Calculated properties

Within r2SCAN, CuNi2IO6 (R3) (remark: doubtful) is found to have an energy of formation of -0.68 eV/atom.
LiGaMn2O6 (R3) (NM calculation) was studied in WC (remark: doubtful: it includes the strain energy of another functional's geometry), where its energy relative to the ferromagnetic start equals 946.8 meV per Mn atom.
ZnS (P63mc) (+2.4% strain applied along the [11-20] axis) was studied in PBEsol, where its mean electron mass equals 0.17 m_e. When unstrained ZnS (hexagonal (C6v)) is measured, the electron mass is 0.28 m_e (single crystal).
Pb2MgHgTe4 (Cmmm) was studied in r2SCAN, where its energy of formation equals -0.45 eV/atom.
Within MEAM (force field), B2 TiPd (Pm-3m) is found to have a volume of 15.6 Å³/atom. In experiments on it, the volume is 16.08 Å³/atom (diffraction).
SnZrMoSe6 (P3m1) was studied in r2SCAN+rVV10, where its volume equals 24.0 Å³/atom.
Mg3GaSn4 (Pmmm) (biaxial ε_∥ = -1%, (001) plane) was studied in r2SCAN, where its longest distance from Ga to its first shell of neighbours equals 3.246 Å.
Within PBEsol, TaZr3SnO10 (R3m) is found to have an energy of formation of -2.96 eV/atom.